Within DFT-r2SCAN, a substitutional C impurity at the N site (site 6 of 6) in trigonal In2AlN3 (No. 156) (1 in 18) is found to have a cell parameter a of 3.410 angstrom, a unit cell dimension c of 16.55 angstrom, an average nearest-neighbor distance at the 4-coordinate dopant site of 2.092 angstrom and a relative change in volume per atom of 0.308 %.
Within PBE+D3(BJ), monoclinic ordered SnSe1.25S0.75 (No. 8) is found to have a cell parameter a of 13.07 angstrom, a lattice constant b of 7.553 angstrom, a unit cell dimension c of 5.948 angstrom, a theoretical density of 5.464 g/cc, a ⟨dNN⟩ of 2.652 angstrom and a conventional unit cell angle β of 90.31 deg.
A substitutional Sn impurity at the Al site (6-fold site) in monoclinic Sc3YAl2N6 (No. 5) (1 in 6) was studied in DFT-PBE, where its cell parameter a equals 5.447 angstrom, its lattice constant b equals 9.698 angstrom, its unit cell dimension c equals 5.442 angstrom, its average nearest-neighbor distance at the 6-coordinate dopant site equals 2.259 angstrom and its relative change in volume per atom equals 0.940 %.
Within DFT-PBEsol, rhombohedral CdSnF6 (No. 148) (under +1.2% of biaxial strain in the (0001) plane) is found to have a cell parameter a of 5.410 angstrom and a unit cell dimension c of 14.69 angstrom. Experiment gives unstrained CdSnF6 (R-3) a = 5.37, c = 14.47 Å (diffraction).
Within DFT-PBE, a substitutional Ga impurity at the Si site (8-fold site) in orthorhombic YbScSi2 (No. 38) (under +0.75% of biaxial strain in the (100) plane (on the ordered crystal's own axes), 6.25% Ga) is found to have a cell parameter a of 3.751 angstrom, a lattice constant b of 4.245 angstrom, a unit cell dimension c of 10.46 angstrom, an average nearest-neighbor distance at the 2-coordinate dopant site of 2.493 angstrom and a relative change in volume per atom of 0.433 %.
Within DFT-PBE, monoclinic ordered Sn0.25Ge0.125Si0.625 (No. 6) is found to have a cell parameter a of 5.822 angstrom, a lattice constant b of 4.089 angstrom and a unit cell dimension c of 8.178 angstrom.
Within DFT-r2SCAN, hexagonal scandium monotelluride (ScTe) (No. 194) is found to have a cell parameter a of 4.136 angstrom and a unit cell dimension c of 13.77 angstrom. In the lab, it shows a = 4.097, c = 13.602 Å (293 K, diffraction).
Within DFT (LDA), rhombohedral diindium trisulfide (In2S3) (No. 167) is found to have a cell parameter a of 6.524 angstrom and a unit cell dimension c of 17.47 angstrom. Experimentally, it has a = 6.561, c = 17.57 Å (diffraction).
A (111) thin film of LiZn (about 14 Å thick) was studied in DFT-PBEsol, where its cell parameter a equals 4.294 angstrom, its ⟨dNN⟩ equals 2.570 angstrom and its thickness d from the bottommost to the topmost atom equals 12.66 angstrom.
Ca substituting for K in KSbO3 (R-3) (1 in 8) was studied in DFT-r2SCAN, where its cell parameter a equals 5.454 angstrom, its unit cell dimension c equals 17.75 angstrom, its average nearest-neighbor distance at the 6-coordinate dopant site equals 2.577 angstrom and its relative change in volume per atom equals -0.989 %.
trigonal TaWMo3P5 (No. 156) was studied in DFT (LDA), where its cell parameter a equals 3.204 angstrom and its unit cell dimension c equals 15.96 angstrom.
A substitutional W impurity at the Nb site in hexagonal HfNbN2 (No. 187) (11.1% W) was studied in DFT-PBE, where its cell parameter a equals 3.040 angstrom, its unit cell dimension c equals 5.566 angstrom, its average nearest-neighbor distance at the 6-coordinate dopant site equals 2.179 angstrom and its relative change in volume per atom equals -0.339 %.
Within DFT-PBE, HfTiSi4 (Amm2) is found to have a cell parameter a of 3.621 angstrom, a lattice constant b of 3.619 angstrom, a unit cell dimension c of 14.16 angstrom, a theoretical density of 6.063 g/cc, a ⟨dNN⟩ of 2.542 angstrom and a min. internuclear distance of 2.413 angstrom.
hexagonal ScNb (No. 187) was studied in DFT-PBE, where its cell parameter a equals 3.065 angstrom, its unit cell dimension c equals 5.059 angstrom, its theoretical density equals 5.564 g/cc, its ⟨dNN⟩ equals 3.065 angstrom and its min. internuclear distance equals 3.065 angstrom.
Within DFT-PBEsol, a substitutional N impurity at the O site in cassiterite (tin(IV) oxide) (under +2% of biaxial strain in the (001) plane, 1 in 16) is found to have a cell parameter a of 4.857 angstrom, a unit cell dimension c of 3.194 angstrom, an average nearest-neighbor distance at the 3-coordinate dopant site of 2.118 angstrom and a relative change in volume per atom of 0.475 %.
Within DFT-r2SCAN, a substitutional Ga impurity at the Al site (14-fold site) in tetragonal ZrMn4Al8 (No. 139) (12.5% Ga) is found to have a cell parameter a of 8.627 angstrom, a unit cell dimension c of 4.850 angstrom, an average nearest-neighbor distance at the 14-coordinate dopant site of 2.828 angstrom and a relative change in volume per atom of -0.071 %.
Ga substituting for Si (site 2 of 7) in Ge3Si7 (Cm) (1 in 21) was studied in DFT (LDA), where its cell parameter a equals 6.704 angstrom, its lattice constant b equals 3.868 angstrom, its unit cell dimension c equals 15.99 angstrom, its average nearest-neighbor distance at the 4-coordinate dopant site equals 2.407 angstrom and its relative change in volume per atom equals 0.415 %.
trigonal tellurium was studied in DFT-PBEsol, where its cell parameter a equals 4.321 angstrom and its unit cell dimension c equals 5.945 angstrom. In experiments on Te (P3221), a = 4.456, c = 5.928 Å (293 K, selected value from a critical compilation).
Ge substituting for Si (site 1 of 2) in HfZrSi2O8 (I-4) (1 in 4) was studied in DFT-PBE, where its cell parameter a equals 4.792 angstrom, its unit cell dimension c equals 10.60 angstrom, its average nearest-neighbor distance at the 4-coordinate dopant site equals 1.769 angstrom and its relative change in volume per atom equals 1.651 %.
Within DFT-PBEsol, hexagonal molybdenum monoarsenide (MoAs) (No. 194) is found to have a cell parameter a of 3.312 angstrom, a unit cell dimension c of 13.34 angstrom, a theoretical density of 8.953 g/cc, a ⟨dNN⟩ of 2.535 angstrom and a min. internuclear distance of 2.532 angstrom.
Within DFT-PBE, hafnon (hafnium(IV) silicate) is found to have a cell parameter a of 6.621 angstrom, a unit cell dimension c of 6.006 angstrom, a theoretical density of 6.826 g/cc, a ⟨dNN⟩ of 1.720 angstrom and a min. internuclear distance of 1.639 angstrom. As measured, it has a = 6.572, c = 5.963 Å (hafnon (zircon type), synthetic) and a density of 6.97 g/cm³ (zircon type (hafnon), synthetic).
A substitutional vanadium impurity at the Mo site (next to 3 S and 3 Se) in trigonal ordered W0.5Mo0.5S1.75Se0.25 (No. 156) (16.7% V) was studied in PBE+D3(BJ), where its cell parameter a equals 3.167 angstrom, its unit cell dimension c equals 24.20 angstrom, its average nearest-neighbor distance at the 6-coordinate dopant site equals 2.403 angstrom and its relative change in volume per atom equals -0.597 %.
Within DFT-PBEsol, a substitutional O impurity at the F site in rock-salt rubidium fluoride (1 in 16) is found to have a cell parameter a of 5.616 angstrom, an average nearest-neighbor distance at the 6-coordinate dopant site of 2.838 angstrom and a relative change in volume per atom of 0.370 %.
A substitutional Bi impurity at the Si site in monoclinic CdSnSi2O7 (No. 5) (1 in 6) was studied in DFT-PBEsol, where its cell parameter a equals 6.833 angstrom, its lattice constant b equals 8.728 angstrom, its unit cell dimension c equals 4.758 angstrom, its average nearest-neighbor distance at the 4-coordinate dopant site equals 2.105 angstrom and its relative change in volume per atom equals 4.663 %.